DFT results

At the PET-OMAD-S (machine-learned potential) level, rhombohedral WTiCSi (space group No. 160) shows a mean atomic volume of 12.7 Å^3/atom.
At the PBE level, tetragonal ZrSiTe (zirconium silicon telluride) (space group No. 129) (remark: doubtful: it relaxed to a cell whose proportions differ from the given one's by over 8%) shows a mean atomic volume of 23.1 Å^3/atom. Experimentally, ZrSiTe (P4/nmm) has a volume of 21.66 Å³/atom (295 K, diffraction).
At the PET-OMat-S (machine-learned potential) level, rhombohedral ordered In0.2Ga0.8As (space group No. 160) (-0.8% uniaxial deformation along [1-100]) shows a mean atomic volume of 24.9 Å^3/atom.
According to LDA, monoclinic Ti2NbN3 (space group No. 12) (44% unlike-species pairs, C2/m ordering) has a mean atomic volume of 9.5 Å^3/atom.